Computed values

ZrHf2S2Se4 in P3m1, no. 156 | SCAN+rVV10 | mh* (harmonic average over directions) 0.280 mₑ
PbSr3S4 in P4/mmm, no. 123 | PBEsol | electron band mass 0.20 mₑ
Hf2VRh9 in P-3m1, no. 164 | r2SCAN+SOC | density of states within about 0.4 eV of the Fermi energy 0.765 states/eV per atom | ΔE_mix vs. Pm-3m VRh3 and Pm-3m HfRh3 9.037 meV/atom
CuInSe2 in P-4m2, +1.5% biaxial strain in the (001) plane | r2SCAN | κl,avg (300 K) 7.503 W/m·K | basal-plane (⊥ c) lattice thermal conductivity at T = 300 K 7.837 W/m·K | lattice thermal conductivity in the c direction at 300 K 6.836 W/m·K | isotropic average of the lattice thermal conductivity tensor at 300 K in the absence of isotopic disorder 7.555 W/m·K; vs experiment: unstrained CuInSe2 (I-42d): thermal conductivity 3.7 W/(m K) (298 K), thermal conductivity 4.6 W/(m K) (300 K), thermal conductivity 0.086 W/(cm K) (273 K)
Ge2TeSe6 in C2/m, no. 12 | vdW-DF-cx (remark: doubtful: it includes the strain energy of another functional's geometry) | E_form -0.10 eV atom⁻¹
Ca3YAl8 in P3m1, no. 156 | r2SCAN | length of lattice vector a 5.645 Å | cell length c 9.083 Å | density ρ 2.815 g/cm3 | mean NN distance 2.937 Å
BaCuInSn in R3m, no. 160 | AM05 | density of states within about 0.2 eV of the Fermi energy 0.487 states/eV per atom | average Fermi velocity 4.172 10⁵ m/s
SrLaO4 in Cm, no. 8, +2.25% biaxial strain in the (100) plane, other dimensions held | PET-OMat-S (machine-learned potential) (remark: without LO-TO splitting) | top zone-centre optical mode 1053 cm-1
BeCdPb2P4 in I-4, no. 82 | PBEsol | second-order elastic constant C44 42.00 GPa | VRH Poisson's ratio 0.285 | longitudinal sound speed in the polycrystalline material 4.231 km s⁻¹ | S-wave velocity of the polycrystalline material 2.318 km s⁻¹ | Debye temperature derived from elastic moduli 269.3 K
Ga3Al2P3Sb2 in Imm2, no. 44 | r2SCAN+D3(BJ) | volume 23.2 Å³/atom
TiVNi in I4mm, no. 107, on the lattice of TiNbNi | r2SCAN | room-temperature resistivity 70.3 μΩ-cm
Cs5HBr4 in C2/m, no. 12 | r2SCAN+D3(BJ)-ATM+SOC | calculated E_gap 3.53 eV
Nb3In in Pm-3n, at 3 GPa | AM05 | density of states within about 0.2 eV of the Fermi energy 1.520 states/eV per atom
Pt3AuAl8 in Pm-3m, no. 221 | r2SCAN+rVV10 | E_form -0.82 eV atom⁻¹
RbNaTl2BrCl3 in Pm, no. 6 | r2SCAN | static dielectric constant 11.0
HfTa2TiN2 in Pm, no. 6 | PBEsol+DMFT | largest paramagnetic-state d-shell local moment at long times 0.054 μ_B | maximum equal-time d-shell moment 1.488 μ_B | mass enhancement m*/m 1.049
CdGa4Bi4Se in R3m, no. 160 | PET-OMat-S+D3(BJ) (machine-learned potential) (remark: without LO-TO splitting) | top zone-centre optical mode 219 cm-1
tungstia (WO3) in Pbcm, no. 57, +1.5% uniaxial strain along [100] | HSE06 | calculated smallest direct gap 2.566 eV; vs experiment: unstrained WO3 (P21/c): smallest direct gap 3.5 eV (direct optical gap, photoelectrochemical)
MgTiGa2 in P4/mmm, no. 123 | PBEsol | direction-averaged ρλ 14.85 10⁻¹⁶ Ω m² | bulk resistivity × MFP, basal plane 15.36 10⁻¹⁶ Ω m² | bulk resistivity × MFP, c direction 13.94 10⁻¹⁶ Ω m² | VRH Poisson's ratio 0.212 | longitudinal sound speed in the polycrystalline material 5.734 km s⁻¹ | S-wave velocity of the polycrystalline material 3.468 km s⁻¹
Ga5Al2As4Sb3 in R3m, no. 160 | PBEsol | E_form -0.21 eV atom⁻¹
CsRb3Pb4I12 in Pm, no. 6 | MACE-MPA-0 (machine-learned potential) | E_form -1.18 eV atom⁻¹
CsPbBiCl6 in P312, no. 149 | LDA (remark: doubtful: it relaxed to a cell whose proportions differ from the given one's by over 8%) | E_form -1.41 eV atom⁻¹
Zn2SeTe in Pmmn, no. 59 | HSE06 | calculated E_gap 0.00 eV; vs experiment: ZnSe0.5Te0.5 (alloy, F-43m): band gap 2.3 eV
SnGe2SiTe8 in P-4 | PET-OMat-S (machine-learned potential) (remark: doubtful: it relaxed to a cell whose proportions differ from the given one's by over 8%) | lowest optical phonon frequency at Γ (imaginary shown as negative) 17.22 cm-1